First-principles data

DFT (PBEsol) predicts that MgNiO₂ [R-3m] (+2.4% biaxial strain in the (0001) plane) has a largest atomic spin magnetic moment of 1.508 μ_B, a strain-induced change in total energy of 10.66 meV per atom and a mean in-plane stress (negative in compression) of 7.892 GPa.

r2SCAN0 predicts that LiCr₃O₈ [Pnnm] (+2% uniaxial strain along [001], other dimensions held) (remark: not the ground state) has a largest atomic spin magnetic moment of 2.438 μ_B.

vdW-DF-C09 predicts that La₂CoSnO₆ [P4/mmm] (remark: doubtful) has a largest atomic spin magnetic moment of 0.539 μ_B.

DFT (PBEsol) gives Li₂NiW₂O₈ [P-1] (-1.5% biaxial strain in the (010) plane, other dimensions held) a largest atomic spin magnetic moment of 1.502 μ_B, a strain-induced change in total energy of 5.261 meV per atom and a mean in-plane stress (negative in compression) of -4.798 GPa. Experiment gives unstrained Li2NiW2O8 (triclinic, P-1) an ordered moment of 1.8 μB (for Ni, 1.5 K, neutron powder diffraction).

DFT (r2SCAN) predicts that BaVGe2O7 [Cmcm] has a largest atomic spin magnetic moment of 1.060 μ_B.

LDA (VWN) predicts that antifluorite Li₆CoO₄ has a largest atomic spin magnetic moment of 2.353 μ_B.

DFT (r2SCAN) predicts that Li₂VP₂O₈ [Cc] has a largest atomic spin magnetic moment of 1.020 μ_B.

vdW-DF-C09 gives FePS₃ (iron thiophosphate) [C2/m] (remark: not the ground state) a largest atomic spin magnetic moment of 3.057 μ_B. In the lab, it shows an ordered moment of 4.52 μB (monoclinic layered, single crystal, for Fe, 2 K, single-crystal neutron diffraction).

DFT (r2SCAN) gives Na2Li3Fe5O10 [P-1] a largest atomic spin magnetic moment of 4.100 μ_B.

DFT (PBE) predicts that Ni₄Hf₄Ge₇ [I4/mmm] has a largest atomic spin magnetic moment of 0.000 μ_B.

DFT (PBE) predicts that B-phase vanadium(IV) oxide (remark: doubtful) has a largest atomic spin magnetic moment of 0.895 μ_B.

HSE03 predicts that VNbO₄ [P-4m2] has a largest atomic spin magnetic moment of 1.536 μ_B.